DFT results

| formula | symmetry | system | method | remark | result | experimental value |
|---|---|---|---|---|---|---|
| trigonal BaK2S2 | No. 164 | uniaxial strain ∥ [11-20]: +0.5% | r2SCAN+rVV10 | - | mean electron effective mass 0.36 m_e | - |
| B2 AgZn | - | - | DFT-r2SCAN | - | lattice constant a 3.142 Å; density 9.275 g/cm³; mean distance to the nearest neighbour 2.721 Å; shortest distance from Zn to its first shell of neighbours 2.721 Å; longest distance from Zn to its first shell of neighbours 2.721 Å | a = 3.162 Å (CsCl type (B2)) |
| hexagonal BaNi9As5 | No. 194 | - | DFT-PBE | - | net magnetic moment 0.00 μB/atom | - |
| cubic SrSi2 | No. 213 | - | DFT-r2SCAN | - | bulk modulus 63 GPa | bulk modulus = 50.3 GPa (SrSi2 type) |
| monoclinic Sc4InN5 | No. 12 | - | SevenNet-l3i5+D3(BJ) (machine-learned potential) | - | lowest optical phonon at the zone centre (negative if imaginary) 136.3 cm⁻¹ | - |
| rhombohedral InAlO3 | No. 161 | biaxially strained by -0.5% in the (10-10) plane | DFT-r2SCAN | - | computed band gap 2.90 eV | - |
| monoclinic HgZnS2 | No. 8 | - | DFT-PBE | - | mean electron effective mass 0.07 m_e | - |
| TaSe2 | - | free-standing 2D crystal | DFT-PBEsol | - | work function 4.71 eV | - |
| rhombohedral RbLaS2 | No. 166 | biaxially strained by -2.4% in the (10-10) plane | DFT-r2SCAN | - | energy relative to the unstrained cell 8.863 meV/atom; mean in-plane stress, positive in tension -1.972 GPa | - |
| cubic BP | - | -4.5% axial strain along [111] at fixed cross-section | HSE06@PBE | - | computed smallest direct gap 3.823 eV | BP (F-43m): smallest direct gap = 4.25 eV (film, photo- and electroreflectance) |
| pyrite-type RuS2 | No. 205 | - | DFT-PBEsol | without LO-TO splitting | highest zone-center phonon frequency 439 cm-1 | - |
| cubic Fe3O4 | No. 227 | 8 GPa | DFT-PBE | - | density of states within about 0.4 eV of the Fermi level 0.438 states/eV per atom; spin polarisation near the Fermi level -75.21 %; largest spin moment on one atom 3.461 μB | Fe3O4 (Fd-3m) at ambient pressure: ordered moment = 3.82 μB (for Fe, A site, polarized neutron diffraction) |
| trigonal Ge2SbGaTe5 | No. 156 | - | rev-vdW-DF2 | - | formation energy -0.12 eV/atom | - |
| tetragonal BaFe2As2 | No. 139 | +3% axial strain along [110] at fixed cross-section | DFT-PBE | doubtful | density of states within about 0.2 eV of the Fermi level 0.625 states/eV per atom; energy relative to the unstrained cell 8.230 meV/atom; uniaxial stress, positive in tension 4.347 GPa | - |
| rhombohedral Cd5S2Se2Te | No. 160 | - | DFT-PBE | - | computed band gap 0.00 eV | - |
| Mo6IrPt | Pm-3 | - | DFT-PBE | - | density of states within about 0.2 eV of the Fermi level 1.270 states/eV per atom; shear modulus (Hill average) 91.26 GPa; Young's modulus (Hill average) 246.4 GPa; elastic constant C11 492.2 GPa; elastic constant C12 164.2 GPa; elastic constant C44 60.32 GPa | - |
| cubic NaBaNbBiO6 | No. 216 | 16 GPa | DFT-PBEsol | - | volume 13.3 Å³/atom | - |
| orthorhombic Ca2RuO4 | No. 64 | biaxially strained by +2% in the (001) plane | DFT-r2SCAN | - | longest distance from O to its first shell of neighbours 2.330 Å; strain normal to the (001) plane -2.185 % | - |
| monoclinic Sc2InAl3N6 | No. 8 | - | TPSS | doubtful: it includes the strain energy of another functional's geometry | formation energy -1.18 eV/atom | - |
| rutile SnO2 | No. 136 | - | DFT (LDA) | - | computed band gap 0.28 eV | band gap = 3.6 eV (300 K, optical) |
| trigonal MnFe2Ni9 | No. 164 | +3% axial strain along [11-20] at fixed cross-section | DFT-PBEsol | - | density of states within about 0.4 eV of the Fermi level 0.837 states/eV per atom; spin polarisation near the Fermi level -36.16 %; largest spin moment on one atom 3.150 μB; energy relative to the unstrained cell 10.82 meV/atom; uniaxial stress, positive in tension 10.15 GPa | - |
| cubic Ba2CrReO6 | No. 225 | - | MACE-MPA-0 (machine-learned potential) | - | shear modulus (Hill average) 65.15 GPa; Young's modulus (Hill average) 164.6 GPa; elastic constant C11 178.7 GPa; elastic constant C12 84.03 GPa; elastic constant C44 80.71 GPa | - |
| γ-Fe | - | - | PBE+rVV10L | - | volume 10.4 Å³/atom | volume = 11.58 Å³/atom (diffraction) |
| AlPN2 | - | sheet, +1.6% biaxial strain in its plane | DFT-r2SCAN | - | computed band gap 1.73 eV | - |
| monoclinic TaNb3As2P2 | No. 8 | uniaxial strain ∥ [010]: -0.8% | DFT-PBE | - | volume 16.8 Å³/atom | - |
| orthorhombic TaNbO5 | No. 26 | biaxially strained by -0.75% in the (001) plane | DFT-r2SCAN | - | mean electron effective mass 0.79 m_e | - |
| tetragonal Ga2PSb | No. 115 | lattice fixed to that of In2PSb | DFT-PBEsol | - | bulk modulus 19 GPa | - |
| tetragonal SrCaVO4 | No. 107 | - | DFT-PBEsol | - | net magnetic moment 0.12 μB/atom | - |
| orthorhombic InGaAsSb | No. 25 | biaxially strained by -2.4% in the (100) plane | PET-MAD-S 1.6 (machine-learned potential) | - | volume 27.7 Å³/atom | - |
| rhombohedral BiSb3Se6 | No. 160 | - | DFT (LDA) | - | elastic constant C44 36.31 GPa | - |
| orthorhombic Mg3ZnO4 | No. 65 | - | DFT-PBE | without LO-TO splitting | highest zone-center phonon frequency 546 cm-1 | - |
| tetragonal GaSb2P3 | No. 119 | - | DFT-PBEsol | - | computed band gap 0.00 eV | - |